Computed values

AlMo in No. 65; LDA; DOS near E_F (about ±0.2 eV) 0.550 states/eV per atom; mean Fermi velocity ⟨v_F⟩ 6.397 10⁵ m/s
hcp hafnium metal, +1.5% [0001]/[112̄0] shear strain; PBEsol; DOS near E_F (about ±0.2 eV) 0.800 states/eV per atom; ħω_p (directional average) 4.246 eV; directionally averaged resistivity–mean free path product 13.36 10⁻¹⁶ Ω m²; total energy per atom referenced to zero strain 0.720 meV atom⁻¹; shear stress σ_s 0.730 GPa
HfTiC in No. 160; r2SCAN; DOS near E_F (about ±0.2 eV) 0.610 states/eV per atom; mean Fermi velocity ⟨v_F⟩ 3.247 10⁵ m/s; ħω_p (directional average) 3.829 eV; ab-plane unscreened plasma frequency 4.130 eV; intraband plasma frequency ω_p (E ∥ c) 3.140 eV; directionally averaged resistivity–mean free path product 12.58 10⁻¹⁶ Ω m²
CsCl-type SiRu; PBEsol; DOS near E_F (about ±0.2 eV) 0.144 states/eV per atom; VRH shear modulus G 120.1 GPa; Young's modulus (Voigt–Reuss–Hill average) 315.0 GPa; C11 541.7 GPa; C12 146.0 GPa; C44 85.00 GPa
metallic silver (Ag), under biaxial strain of +1.5% in the (001) plane; r2SCAN; DOS near E_F (about ±0.2 eV) 0.259 states/eV per atom; mean Fermi velocity ⟨v_F⟩ 14.69 10⁵ m/s; ħω_p (directional average) 9.299 eV; ab-plane unscreened plasma frequency 9.303 eV; intraband plasma frequency ω_p (E ∥ c) 9.291 eV; directionally averaged resistivity–mean free path product 8.532 10⁻¹⁶ Ω m² [measured: unstrained Ag (Fm-3m): plasma energy = 9 eV, plasma energy = 9.2 eV (Drude plasma energy), plasma energy = 9.01 eV (Drude fit by eye to infrared optical constants)]
iridium (Ir), pressurized to 5 GPa; PBEsol; DOS near E_F (about ±0.2 eV) 0.875 states/eV per atom; mean Fermi velocity ⟨v_F⟩ 8.166 10⁵ m/s; ħω_p (directional average) 10.87 eV; directionally averaged resistivity–mean free path product 3.644 10⁻¹⁶ Ω m² [measured: Ir (Fm-3m): product of resistivity and mean free path = 3.8 10⁻¹⁶ Ω m² (film, 295 K, by Fuchs' model, Fuchs-Sondheimer fit of resistivity against thickness)]
Ga₂CS in No. 194, with the lattice vectors of Ti₂CS; PBE; DOS near E_F (about ±0.2 eV) 0.206 states/eV per atom
NbTiN2 in R3m; r2SCAN; DOS near E_F (about ±0.2 eV) 0.532 states/eV per atom; mean Fermi velocity ⟨v_F⟩ 4.233 10⁵ m/s